With HSE03, we obtain for trigonal AlGa₂N₃ in P3m1 (ordered, space group P3m1, 33% unlike pairs) a theoretical direct band gap of 3.729 eV. Experimentally, AlGa2N3 (alloy, P63mc) has a band gap of 4.09 eV (film, photoluminescence peak).
With PBEsol+SOC, we obtain for orthorhombic Cr₃Mo in Cmmm an electronic density of states near the Fermi level (within about 0.2 eV) of 0.763 states/eV per atom and an average electron speed at the Fermi level of 4.798 10⁵ m/s.
With PET-MAD-S 1.6 (machine-learned potential), we obtain for RuCuAl4 in Cmmm an average volume per atom of 14 Å³/atom.
With MACE-MPA-0 (machine-learned potential), we obtain for hexagonal NiMg₂ ((11-20) biaxial strain, ε = +1%) a strain energy Es of 1.274 meV per atom and an average of the two in-plane principal stresses (tension taken as positive) of 1.165 GPa.
Calculations on orthorhombic ordered Ta₀.₅Nb₀.₅NiSi₂ in Pmmm (P = 2.5 GPa) with GGA-PBEsol yield an average volume per atom of 13 Å³/atom.
Calculations on W7Mo in C2/m (-1.2% biaxial strain in the (001) plane) with r²SCAN yield a length of lattice vector a of 5.416 Å, a cell parameter along the b axis of 8.849 Å, a c-axis length of 5.532 Å, a mass density of 18.34 g/cm³, a mean nearest-neighbour distance of 2.708 Å and a shortest bond length from W to its first coordination sphere of 2.708 Å.
With RPBE, we obtain for MgMnF4 in Cmmm (+3% uniaxial strain along [010]) a largest atomic spin magnetic moment of 4.677 Bohr magnetons, a strain energy Es of 4.956 meV per atom and a σ (uniaxial, tension positive) of 3.817 GPa.
Calculations on orthorhombic SnSi₂C₃ in Imm2 with GGA-PBEsol yield a bulk modulus of 190 GPa.
Calculations on AlCl3 in C2/m (+0.5% uniaxial strain along [010]) with PBE+D3(BJ) yield a longest Cl bond length in the first coordination shell of 2.333 Å and an average transverse strain of -0.092 %.
With r2SCAN+D3(BJ), we obtain for an atomically thin sheet of BiSbSe₂Te (uniaxial Δa/a0 = +4%, with a the shortest lattice vector) a valence band maximum below the vacuum level of 5.8 eV.
Calculations on TiWAl6 in Cmmm with AM05 yield an electronic density of states near the Fermi level (within about 0.2 eV) of 0.249 states/eV per atom.
Calculations on LaLuSc2O6 in P-3m1 (+0.5% biaxial strain in the (0001) plane) with r²SCAN yield a theoretical direct band gap of 3.525 eV.
Calculations on rhombohedral BiMnO₃ (bismuth manganite) in R3m ((11-20) biaxial strain, ε = -2%) with GGA-PBE yield a c-axis length of 7.000 Å, a mass density of 8.190 g/cm³, a mean nearest-neighbour distance of 2.013 Å, a shortest bond length from O to its first coordination sphere of 1.938 Å, a longest O bond length in the first coordination shell of 2.255 Å and a strain component in the direction normal to (11-20) of 1.495 %. Measurements on unstrained BiMnO3 (perovskite) find a density of 8.43 g/cm³ (from unit-cell volume).
Calculations on rutile (titanium dioxide) with GGA-PBEsol (remark: doubtful: it includes the strain energy of another functional's geometry) yield a ΔEf of -3.1 eV per atom. Experimentally, TiO2 (P42/mnm) has a formation enthalpy of -943.9 kJ/mol (298 K, CODATA review of thermochemical data).
With GGA-PBEsol, we obtain for monoclinic TiCrAgS₄ in P2/m a ⟨dNN⟩ (Ti site, 6-fold coordination) of 2.405 Å.
With r2SCAN+D3(BJ), we obtain for monoclinic PtSnS₄ in P2/m a ⟨dNN⟩ (Sn site, 6-fold coordination) of 2.555 Å.
With GGA-PBE, we obtain for AlTaO4 in I-4m2 (-1% biaxial strain in the (001) plane) (remark: without LO-TO splitting) a highest phonon wavenumber at q = 0 (without LO–TO splitting) of 739 cm^-1.
With GGA-PBEsol, we obtain for hexagonal LuH₃O₃ in P6₃ (ε_biax = +3% in the (11-20) plane, all other strains zero) an average of the two in-plane principal stresses (tension taken as positive) of 5.696 GPa.
Calculations on TiSiC2 in R3m with rSCAN (remark: doubtful: it includes the strain energy of another functional's geometry) yield a ΔEf of -0.2 eV per atom.
Calculations on orthorhombic ordered Sn₀.₅Si₀.₂₅Ge₀.₂₅O₂ in Pmmn with MACE-MPA-0 (machine-learned potential) yield a shear sound speed (polycrystalline) of 4.062 km/s and a Debye characteristic temperature from elastic data of 611.4 K.
Calculations on MgZnPI in P3m1 (at 4 GPa) with r²SCAN yield a theoretical direct band gap of 1.461 eV.
With GW (G0W0 from PBE), we obtain for cubic K₃Bi (potassium bismuthide) in Fm-3m (P = 2 GPa) a theoretical band gap of 1.3 eV.
Calculations on tetragonal Bi₂MnMg in P4/nmm with MACE-MPA-0 (machine-learned potential) (remark: doubtful: it relaxed to a cell whose proportions differ from the given one's by over 8%) yield a lowest Γ-point phonon frequency excluding acoustic modes (imaginary reported as negative) of -25.46 cm^-1.
Calculations on orthorhombic IrNi₃ in Pmm2 (keeping the Ru₃Ir lattice) with AM05 yield a magnetic moment per atom of 0.7 μB/atom.